[r2SCAN+U+rVV10] LiMnSi2O6 [Cmce]: volume = 10.7 Å³ per atom
[DFT (r2SCAN)] tetragonal BaZnSbF [P4/nmm, no. 129]: volume = 24.2 Å³ per atom [measured: volume = 24.08 Å³/atom (293 K, diffraction)]
[DFT (r2SCAN)] cubic Ni3AlB [Pm-3m, no. 221]: volume = 10.7 Å³ per atom
[DFT (r2SCAN)] hexagonal YPtSb [P63mc, no. 186]: volume = 22.5 Å³ per atom [measured: YPtSb (F-43m): volume = 23.05 Å³/atom (diffraction)]
[r2SCAN+rVV10] cubic Cs2PoTeO6 [Fm-3m, no. 225]: volume = 15.3 Å³ per atom
[DFT (r2SCAN)] WMoC [Pmn21]: volume = 12.4 Å³ per atom
[DFT (PBE)] NbV2B6 [P6/mmm]: volume = 8.3 Å³ per atom
[DFT (r2SCAN)] tetragonal Nb4NiSi [P4/mcc, no. 124]: volume = 15.9 Å³ per atom
[PBE+U] tetragonal CrAsO4 [I41md, no. 109]: volume = 10.0 Å³ per atom
[DFT (r2SCAN)] trigonal BaThAt6 [P-31c, no. 163]: volume = 57.6 Å³ per atom
[DFT (r2SCAN)] Y2Co15Cu2 [R-3m]: volume = 12.8 Å³ per atom
[DFT (r2SCAN)] tetragonal NpFe2Si2 [I4/mmm, no. 139]: volume = 15.7 Å³ per atom